Benchmark for BaCuFeF7 (Cc)

Volume: calculated: r2SCAN+U 13.18 Å³/atom; DFT-r2SCAN 13.29 Å³/atom | expt.: 13.19 Å³/atom (diffraction)